formula; symmetry; case; observed; functional; remark; result
Ge2SSe; -; two-dimensional (2D) nanosheet, under an in-plane biaxial strain of -2%; -; DFT (PBEsol); -; "nearest-neighbor distance averaged over all atoms 2.445 Å; separation of the outermost nuclei along the surface normal 2.511 Å; shortest bond length from Ge to its first coordination sphere 2.369 Å"
Mg4As2Te; P-6m2, no. 187; -; -; DFT (PBEsol); -; E_form -0.4 eV/atom
HfSiO4; Cmmm, no. 65; (001) in-plane biaxial strain of +1.2%; -; DFT (PBE); -; calculated minimum direct band gap 1.822 eV
Zr3Si5C8; P-4, no. 81; (100) in-plane biaxial strain of +1%; -; DFT (PBE); -; calculated minimum direct band gap 0.372 eV
Ta2AsP; Imm2, no. 44; -; -; DFT (PBEsol); -; volume per atom 16 Å^3/atom
Ta3Ni2Si; Fd-3m, no. 227; at p = 7.5 GPa; -; DFT (PBE); doubtful: the average over energy may be far from the value at the Fermi level itself, and can even change the other way; electronic density of states near the Fermi level (within about 0.4 eV) 0.828 states/eV per atom
La2S2Se; P-3m1, no. 164; -; -; PBE+D3(BJ); -; volume per atom 37 Å^3/atom
HfSnSeS3; -; two-dimensional (2D) nanosheet, uniaxial strain of +1.6% in the sheet plane, transverse to the shortest primitive vector, no Poisson relaxation; -; DFT (PBE); doubtful: the gap is so narrow that the bands may be inverted; hole effective mass m_h* harmonically averaged over directions 0.328 mₑ
Mn4InAlB4; Cmmm, no. 65; antiferromagnetic order between adjacent (100) planes; -; DFT (PBEsol); -; "D_calc 7.013 g cm⁻³; nearest-neighbor distance averaged over all atoms 2.021 Å"
VReTe4; P-6m2, no. 187; at p = 0.5 GPa; -; rVV10; -; "electronic density of states near the Fermi level (within about 0.2 eV) 0.677 states/eV per atom; DOS spin polarization near E_F -25.31 %; largest atomic spin magnetic moment 0.782 μB"
rutile GeO2; -; +2% axial strain along [001] at fixed cross-section; unstrained GeO2 (rutile, P42/mnm): band gap = 4.6 eV (single crystal, spectroscopic ellipsometry); HSE06@PBE; -; calculated minimum direct band gap 3.069 eV
wurtzite CdS; P63mc, no. 186; (0001) in-plane biaxial strain of -1.6%; CdS (F-43m): highest zone-centre phonon = 246 cm⁻¹ (film, 4.1 nm, 100 K, in situ resonant Raman); DFT-LDA; without LO-TO splitting; highest optical phonon frequency at Γ 309 1/cm
Zn2BiNbN4; Pm, no. 6; (010) in-plane biaxial strain of +1.5%; -; PBE0@PBE; -; calculated minimum direct band gap 2.612 eV
MnFeBr4; -; two-dimensional (2D) nanosheet, same cell size and shape as MnFeCl4; -; DFT (PBEsol); -; electron work function 5.1 eV
Ge4S3Se5; C2, no. 5; (001) in-plane biaxial strain of +2%; -; DFT-LDA; doubtful; hole effective mass m_h* harmonically averaged over directions 1.813 mₑ
Ir4GeSi3; Pmc21, no. 26; -; -; DFT (PBEsol); doubtful; electronic density of states near the Fermi level (within about 0.4 eV) 0.401 states/eV per atom
Ag7In3; P3m1; -1.6% uniaxial strain along [0001]; -; DFT (PBE); doubtful: the k-mesh, or the interpolation on it, may be too coarse; "strain-induced change in total energy 1.414 meV atom⁻¹; applied uniaxial stress (σ > 0 for tension) -0.952 GPa"
GaAl6As6P; R3m; -; -; DFT (PBE); -; calculated band gap E_g 1.3 eV
Sc4AlN5; Immm, no. 71; +4.5% biaxial strain parallel to (001), zero out-of-plane strain; -; r2SCAN meta-GGA; -; calculated minimum direct band gap 1.293 eV
WReS2Se2; P-6m2, no. 187; (0001) in-plane biaxial strain of +0.75%; -; r²SCAN+rVV10; -; volume per atom 19 Å^3/atom
MnCo7; P4/mmm, no. 123; +4.5% axial strain along [100] at fixed cross-section; -; DFT (PBEsol); doubtful; "largest atomic spin magnetic moment 2.438 μB; strain-induced change in total energy 15.04 meV atom⁻¹"
rhombohedral BaTiO3; R3m; -1.5% uniaxial strain along [0001]; "unstrained BaTiO3 (P4mm): electronic permittivity = 5.8 (square of refractive index), refractive index = 2.39 (single crystal, wavelength not explicitly stated); unstrained BaTiO3 (tetragonal, P4mm): size of the birefringence = 0.055 (single crystal, 298 K, negative, n_c - n_a = -0.055)"; r2SCAN meta-GGA; -; "lowest zone-centre optic mode frequency (negative when imaginary) 170.0 1/cm; direction-averaged optical dielectric constant 5.377; mean long-wavelength refractive index 2.319; extraordinary minus ordinary refractive index -0.102"
Rb2O6IBr; R3m, no. 160; (10-10) in-plane biaxial strain of +0.5%; -; DFT (PBEsol); -; calculated minimum direct band gap 3.175 eV
Ca2TiPbO6; P4/mmm, no. 123; -; -; DFT (PBEsol); -; "D_calc 5.523 g cm⁻³; nearest-neighbor distance averaged over all atoms 2.127 Å; unit-cell edge length a 5.662 Å; cell length c 4.044 Å; mean bond length between the Ca site and its 12 nearest neighbours 2.842 Å"